DFT results

Q: What does DFT (r2SCAN) give for rhombohedral Ni₃GeB₂O₁₂C₂ (R3̄, No. 148)?
A: The calculated direct gap E_g^dir is 3.05 eV.

Task: estimate the r2SCAN+rVV10 result for MnClF2 (P4/mmm).
Answer: volume per atom 17.1 Å³/atom

Q: What does DFT (r2SCAN) give for tetragonal BeCoSi (P4/nmm, No. 129) (NSP calculation)?
A: The volumetric mass density is 4.85 g/cc, the cohesive energy (E_coh) is 4.60 eV atom⁻¹ and the electronic DOS g(E_F) is 0.309 per eV per atom.

Q: What does r2SCAN+rVV10 give for tetragonal ordered Cs₀.₅Li₀.₅Cl (P4̄m2, No. 115)?
A: The volumetric mass density is 3.24 g/cc, the energy above the convex hull of competing phases is 21 meV/atom and the cohesive energy (E_coh) is 3.47 eV atom⁻¹.

Task: estimate the DFT (r2SCAN) result for SrCo3O5 (Cmcm).
Answer: largest atom-resolved magnetic moment 2.35 μB, μ_0M 0.00 T and energy of the lowest non-ferromagnetic order relative to the ferromagnetic state -19 meV per magnetic atom

Task: estimate the hybrid DFT (HSE06) result for monoclinic TaLaO₄ (P2₁/m, No. 11).
Answer: volume per atom 14.1 Å³/atom
Experiment gives TaLaO4 (Cmc21) a volume of 13.70 Å³/atom (diffraction).

Task: estimate the r2SCAN+rVV10 result for Si3O4(OH)4 (C2).
Answer: calculated direct gap E_g^dir 6.20 eV

Q: What does DFT (r2SCAN) give for tetragonal Pd₅FeMn₂As (I4̄m2, No. 119)?
A: The magnetization M is 0.00 Bohr magnetons per atom.

Q: What does DFT (PBEsol) give for tetragonal AcPt₂O₄ (I4₁/a, No. 88)?
A: The volume per atom is 13.6 Å³/atom.

Task: estimate the r2SCAN+U result for trigonal Re₂SiO₆ (P3̄1m, No. 162).
Answer: volumetric mass density 9.96 g/cc and energy above the convex hull of competing phases 80 meV/atom

Q: What does r2SCAN+rVV10 give for BaTaO2F3 (P21)?
A: The formation energy from the elements is -3.70 eV atom⁻¹.

Q: What does r2SCAN+U give for orthorhombic U₂Ce₃O₁₀ (Immm, No. 71)?
A: The volumetric mass density is 8.54 g/cc, the energy above the convex hull of competing phases is 15 meV/atom and the electronic DOS g(E_F) is 0.69 per eV per atom.

Q: What does DFT (r2SCAN) give for tetragonal V₂TiH₄ (I4/mmm, No. 139)?
A: The magnetization M is 0.00 Bohr magnetons per atom.

Q: What does r2SCAN+U give for rhombohedral Al₂NiSiO₆ (R3, No. 146)?
A: The formation energy from the elements is -2.81 eV atom⁻¹.

Task: estimate the r2SCAN+U result for rhombohedral TiMnBa₂O₆ (R3̄m, No. 166).
Answer: formation energy from the elements -2.96 eV atom⁻¹

Q: What does hybrid DFT (HSE06) give for RbAuSe (Pmma)?
A: The calculated direct gap E_g^dir is 2.07 eV.